When Ba3SiO5 (I4/mcm, no. 140) is calculated with GGA-PBEsol, the static permittivity is 28.2.
We ran GGA-PBEsol on WCaO4 (I4_1/a, no. 88) and found that its static permittivity is 11.6. Measurements on it find a static permittivity of 10 (ceramic, microwave frequency, sintered 1150 C).
We ran r²SCAN on Na3ClBr2 (P-3m1, no. 164) (P = 0.5 GPa) and found that its static permittivity is 5.7.
When ZrCdRbCsO4 (I-4, no. 82) is calculated with r²SCAN, the static permittivity is 11.5.
We ran GGA-PBEsol on ThCaRb2O4 (P2/m, no. 10) and found that its static permittivity is 14.3.
When Ta2AlScO8 (Cmmm, no. 65) is calculated with GGA-PBEsol, the static permittivity is 53.7.
When α-V2Zn2O7 is calculated with GGA-PBEsol, the static permittivity is 9.9. Measurements on it find a static permittivity of 9.67 (polycrystal, microwave dielectric measurement).
When ordered AlSi0.25Ge0.75P (Cm, no. 8) (+2% biaxial (001) strain at constant perpendicular cell length) is calculated with r²SCAN (remark: doubtful), the static permittivity is 11.4.
We ran GGA-PBEsol on Rb2CsAs (Fm-3m, no. 225) (remark: doubtful) and found that its static permittivity is 24.7.
When Al6InN7 (R3m, no. 160) (ε_[0001] = +1%, uniaxial) is calculated with r²SCAN, the static permittivity is 8.8.
We ran GGA-PBEsol on BaBePH (P3m1) and found that its static permittivity is 14.8.
When Al4GaInP6 (P3m1, no. 156) (-2% (0001) biaxial strain) is calculated with r²SCAN, the static permittivity is 10.1.